DFT results

Zr2Ir [I4/mcm, tetragonal], +4.5% shear deformation between [100] and [001]
functional: rev-vdW-DF2
remark: without LO-TO splitting
highest zone-center phonon: 205 cm-1

Na3Li2InO4 [C2, monoclinic]
functional: r2SCAN meta-GGA
remark: doubtful
hole mass (harmonic mean over directions): 1.653 m_e

Ti3Co2Ir3 [P-62m], -3.6% uniaxial strain along [0001], other dimensions held
functional: r2SCAN+SOC
density of states within about 0.2 eV of the Fermi level: 0.924 states/eV per atom
energy relative to the unstrained cell: 19.95 meV/atom
uniaxial stress, positive in tension: -13.49 GPa

L21 TiCo2Al
functional: r2SCAN meta-GGA
remark: without LO-TO splitting
highest zone-center phonon: 352 cm-1

TiAlAg2 [Cmcm, orthorhombic]
functional: PET-OMat-S (machine-learned potential)
bulk modulus: 104 GPa

InSbS3 [Cmc21, orthorhombic]
functional: r2SCAN+D3(BJ)-ATM
calculated band gap: 0.84 eV

ZnHOF [R3m, rhombohedral], input geometry with Cm symmetry
functional: HSE06 hybrid DFT
remark: doubtful: it includes the strain energy of another functional's geometry
formation energy: -1.75 eV/atom

PtCo3Al4 [P4/mmm, tetragonal]
functional: HSE06 hybrid DFT
elastic constant C33: 323.2 GPa
elastic constant C44: 119.8 GPa
Poisson's ratio (Hill average): 0.245
longitudinal speed of sound in a polycrystal: 6.658 km/s
transverse speed of sound in a polycrystal: 3.869 km/s
elastic Debye temperature: 559.4 K

FeIr3 [P4/mmm], +2.25% biaxial strain in the (001) plane
functional: PBEsol+DMFT
largest lasting moment of a d shell in the paramagnet: 1.022 μB
largest instantaneous moment of a d shell: 2.122 μB
mass enhancement of the quasiparticles: 1.527

ordered AsSeI0.75Br0.25 [Cm, monoclinic]
functional: DFT-LDA
remark: doubtful: it includes the strain energy of another functional's geometry
energy of mixing from AsSeBr and AsSeI in the P21/m structure: 1.706 meV/atom

Cd2GeSe4 [I-4, tetragonal]
functional: DFT (PBEsol)
remark: without LO-TO splitting
highest zone-center phonon: 277 cm-1

Li2BeS2 [Ibam, orthorhombic]
functional: mBEEF
remark: doubtful
hole mass (harmonic mean over directions): 0.884 m_e

ordered Cd0.75Zn0.25Te [R3m, rhombohedral]
functional: DFT (PBEsol)
remark: doubtful
static dielectric constant: 12.1

2H-carborundum [P63mc, hexagonal], (11-20) biaxial strain, ε = +2.4%
functional: r2SCAN meta-GGA
strain normal to the (11-20) plane: -0.585 %

ordered In0.2Ga0.8P0.6As0.4 [I-4m2, tetragonal]
functional: r2SCAN+SOC
formation energy: -0.45 eV/atom

theta-TaN [P-6m2], -0.75% biaxial strain in the (10-10) plane
functional: PET-MAD-S 1.6 (machine-learned potential)
energy relative to the unstrained cell: 2.301 meV/atom
mean in-plane stress, positive in tension: -4.841 GPa

ZrSi2CGe2 [Imm2, orthorhombic]
functional: r2SCAN meta-GGA
volume: 18.7 Å³/atom

LiBrF2 [P63/mmc, hexagonal]
functional: r2SCAN+D3(BJ)
remark: doubtful
mean electronic relative permittivity: 2.673
long-wavelength refractive index (mean over directions): 1.635

LuCuO2 [P63/mmc, hexagonal], (10-10) biaxial strain, ε = -0.5%
functional: HSE06 hybrid DFT
calculated smallest direct gap: 4.107 eV

LaInAl2N4 [I-4, tetragonal], fixed YInAl2N4 cell
functional: r2SCAN meta-GGA
mean distance to the nearest neighbour: 1.972 Å
mean distance from the La site to its 4 nearest neighbours: 2.340 Å

ordered Zr0.5Ti0.5Te2 [C2/m, monoclinic]
functional: r2SCAN+D3(BJ)
remark: without LO-TO splitting
highest zone-center phonon: 247 cm-1

orthorhombic nickel monosilicide [Pnma, orthorhombic], (100) biaxial strain, ε = -1%
functional: DFT (PBEsol)
lowest optical phonon at the zone centre (negative if imaginary): 164.2 cm⁻¹

Zn3AsBr3 [Pm, monoclinic]
functional: PET-OMAD-S+D3(BJ) (machine-learned potential)
formation energy: -0.67 eV/atom

t-lanthanum orthoniobate
functional: r2SCAN0
calculated smallest direct gap: 6.949 eV
observed: LaNbO4 (C2/c): optical gap = 4.35 eV (from a fit that allows for excitons, at an unstated temperature, by diffuse reflectance, on a powder)